DFT results

Task: estimate the PBE result for Ba2TiSnO6 in P4/mmm, #123.
Answer: volume 13.8 Å³ per atom

Task: estimate the PBE result for Co substituting for Ru in Bi2RuFeO6 in R3 (1 in 4) (remark: not the ground state; doubtful).
Answer: substitution energy -0.47 eV

Task: estimate the SevenNet-l3i5 (machine-learned potential) result for the neutral carbon vacancy (V_C) (site 1 of 3) in SnSi4C3Ge2 in Cm, #8 (relative to the pure elements, supercell of 30 atoms).
Answer: formation energy 1.43 eV

Task: estimate the PBEsol+D3(BJ) result for an ultrathin sheet of SbAsO4 in P21/m, #11 (2 layers thick).
Answer: electron affinity 2.78 eV

Task: estimate the PBEsol result for NiAg3 in P4/mmm, #123.
Answer: lattice constant a 2.817 Å, lattice constant c 7.564 Å, density 10.58 g/cm³, mean distance to the nearest neighbour 2.677 Å and shortest distance between two atoms 2.631 Å

Q: What does PBEsol give for the (11-20) surface of wurtzite CuCl in P63mc (7.4 Å film)?
A: The electron affinity is 4.00 eV.

Q: What does rev-vdW-DF2 give for an ultrathin sheet of TiTe2 in R3m, #160 (thickness 1 layer)?
A: The mean distance to the nearest neighbour is 2.793 Å, the height between the outermost atoms is 3.576 Å and the lattice constant a is 3.717 Å.

Q: What does HSE06@PBE give for substitutional sulfur on the selenium site (S_Se) (10-fold site) in Y2Se2HI in Pmm2, #25 (1 in every 8 substituted)?
A: The calculated widest gap near the Fermi level is 1.119 eV and the calculated gap between filled and empty levels is 1.119 eV.

Q: What does PET-OMat-S (machine-learned potential) give for the neutral tantalum vacancy (V_Ta) (site 4 of 4) in Ta5NbN6 in Cm, #8 (relative to the pure elements, supercell of 24 atoms)?
A: The formation energy is 3.35 eV.

Q: What does PBEsol give for TiNbRu2(110) surface in P4/mmm, #123 (8.6 Å thick film)?
A: The work function is 4.54 eV.

Task: estimate the PBEsol result for MoAs2 in I4/mmm, #139.
Answer: density of states within about 0.2 eV of the Fermi level 0.686 states/eV per atom and mean Fermi velocity 5.598 10⁵ m/s

Q: What does HSE06@PBE give for GaAlAsSb(11-20) surface in P3m1, #156 (4.2 Å thick film)?
A: The electron affinity is 3.48 eV.

Q: What does PBE give for a (010) film of AgAl3 (about 12 Å thick ({110} on the underlying cubic axes), with Cu for the outermost Ag)?
A: The mean distance to the nearest neighbour is 2.650 Å, the height between the outermost atoms is 9.594 Å and the distance from a replaced site to the nearest atom of the rest of the film is 2.443 Å.

Task: estimate the PBEsol result for the (010) surface of HfTi2N3 in C2/c (9.2 Å film).
Answer: mean distance to the nearest neighbour 2.070 Å, distance between the film's outermost nuclei 7.498 Å and shortest distance between two atoms 2.016 Å

Q: What does PBE+D3(BJ) give for an ultrathin sheet of Bi2Sb4Se6Te3 in C2/m, #12 (2 layers thick)?
A: The cleavage energy is 0.41 J/m².

Task: estimate the PET-OMat-S (machine-learned potential) result for the neutral platinum self-interstitial (Pt_i) in fcc Pt (relative to the pure elements, supercell of 27 atoms).
Answer: formation energy 6.89 eV

Task: estimate the LDA result for a neutral Cu-on-Ag antisite in Mg2Cu3Ag in R-3m (24-atom cell).
Answer: mean outward shift of the defect site's first shell of neighbours -0.081 Å and largest shift of a host atom 0.093 Å

Task: estimate the PW91 result for Li substituting for Ni in L11 NiCu in R-3m (12.5% Li).
Answer: density of states within about 0.4 eV of the Fermi level 0.809 states/eV per atom

Q: What does PBE give for SrPbF4(11-20) surface in R-3m, #166 (8.4 Å thick film)?
A: The ionization potential is 6.37 eV.

Q: What does MS2 give for YScTa2O8 in P2?
A: The calculated widest gap near the Fermi level is 4.460 eV and the calculated gap between filled and empty levels is 4.460 eV.

Task: estimate the r2SCAN result for AgInS2 in P3m1, #156.
Answer: density of states within about 0.4 eV of the Fermi level 0.126 states/eV per atom

In experiments on undoped AlH3 (R-3c), the optical gap is 3.72 eV (powder, UV-vis diffuse reflectance absorption edge).
Q: What does PBE give for substitutional germanium on the aluminum site (Ge_Al) (site 2 of 2) in γ-AlH3 (16.7% Ge doping)?
A: The calculated widest gap near the Fermi level is 1.264 eV and the calculated gap between filled and empty levels is 0.000 eV.

Task: estimate the r2SCAN result for NiAs-type SnCu(10-10) surface (3.6 Å thick film).
Answer: density of states within about 0.2 eV of the Fermi level 0.484 states/eV per atom

Q: What does PBEsol give for a neutral Ca-on-Sb antisite (site 1 of 3) in Ca2AuAgSb4 in P-4m2 (32-atom cell, from the pure elements)?
A: The formation energy is -0.40 eV.

Q: What does PET-MAD-S 1.6 (machine-learned potential) give for Ga4AsN3 in P-43m, #215?
A: The shear modulus (Hill average) is 80.25 GPa, the Young's modulus (Hill average) is 201.8 GPa, the energy of mixing from GaAs and GaN in the F-43m structure is 303.4 meV/atom, the Poisson's ratio (Hill average) is 0.257, the Vickers hardness (empirical estimate) is 12.12 GPa and the longitudinal speed of sound in a polycrystal is 6.436 km/s.

Task: estimate the PBE result for the (100) surface of Pb2SnTiO6 in I4/m (5.7 Å film).
Answer: mean distance to the nearest neighbour 1.994 Å, distance between the film's outermost nuclei 4.450 Å and shortest distance between two atoms 1.831 Å

Task: estimate the r2SCAN result for TiMo(010) surface in Cmmm, #65 (6.9 Å thick film).
Answer: surface energy 2.35 J/m²

Q: What does MACE-MPA-0 (machine-learned potential) give for RhCo2 in Immm, #71?
A: The shear modulus (Hill average) is 104.0 GPa and the Young's modulus (Hill average) is 267.4 GPa.

Q: What does r2SCAN give for ThPb(11-20) surface in R-3m, #166 (7.0 Å thick film)?
A: The surface energy is 0.95 J/m².

Task: estimate the r2SCAN result for TiSiN2O in Cc.
Answer: calculated smallest direct gap 2.872 eV

Task: estimate the WC result for the neutral niobium vacancy (Vac_Nb) (site 2 of 2) in VNb2TaO8 in Cmm2, #35 (24-atom host supercell).
Answer: density of states within about 0.4 eV of the Fermi level 0.280 states/eV per atom, spin polarisation near the Fermi level 55.91 %, net spin moment of the cell 2.998 μB and largest spin moment on one atom 1.073 μB

Task: estimate the PBEsol result for C49 TiSi2(001) surface in Cmcm, #63 (5.3 Å thick film).
Answer: surface energy 1.96 J/m²